Calculated properties

Crystal	Space group	System	Theory	Remark	Result	measured
rhombohedral GaS	R3m, rhombohedral	-	r²SCAN+D4	-	calculated electronic band gap 1.97 eV	GaS (3-layer polytype, R3m): band gap 2.53 eV (nanostructure, optical)
orthorhombic Ag₂CrO₄Ti	Imma, orthorhombic	-	PBE+U	-	total magnetic moment per atom 0.00 Bohr magnetons per atom	-
tetragonal ClFe₂P	P4mm, tetragonal	-	DFT-LDA	doubtful	volume 15.0 Å3/atom	-
hexagonal CdIn₂O₆Sn	P6̄m2, hexagonal	-	DFT (PBEsol)	-	mean density of states in a window of roughly ±0.2 eV centred on E_F 0.099 states/eV per atom	-
orthorhombic CoCuHg₄Zn₄	Cmm2, orthorhombic	-3.6% axial strain in the [100] direction	DFT (PBE)	-	lattice parameter a 5.796 Å; length of lattice vector b 8.425 Å; unit-cell parameter c 16.77 Å; density ρ 9.623 g/cm³; mean nearest-neighbor separation 2.506 Å; shortest center-to-vertex distance in the Cu coordination polyhedron 2.438 Å	-
trigonal Co₈MoNi	P3m1, trigonal	-	PET-OMat-S (machine-learned potential)	-	frequency of the lowest Γ-point optical mode (negative values denote imaginary frequencies) 46.63 1/cm	-
tetragonal Si₂W	I4/mmm, tetragonal	-1.5% axial strain in the [100] direction	PET-OMAD-S (machine-learned potential)	-	frequency of the lowest Γ-point optical mode (negative values denote imaginary frequencies) 262.7 1/cm	-
hexagonal La₄MgOS₆	P6₃mc, hexagonal	cell parameters taken from La₄MnOS₆	HSEsol	-	calculated electronic band gap 3.77 eV	-
Ga2AlN3	I-4m2	-	PET-OMAD-S+D3(BJ) (machine-learned potential)	-	K_0 193 GPa	-
TiSiO4	F-43m	-	DFT (PBE)	-	volume 20.9 Å3/atom	-
rhombohedral CdS₆Si₂Zn	R3, rhombohedral	shear strain of +2.25% between the [112̄0] and [11̄00] directions	DFT (PBEsol)	-	mean nearest-neighbor separation 2.276 Å; shortest center-to-vertex distance in the Cd coordination polyhedron 2.533 Å; longest Cd bond length in the first coordination shell 2.539 Å	-
Heusler AlRu₂Ti	-	-	DFT-LDA	-	volume 13.4 Å3/atom	-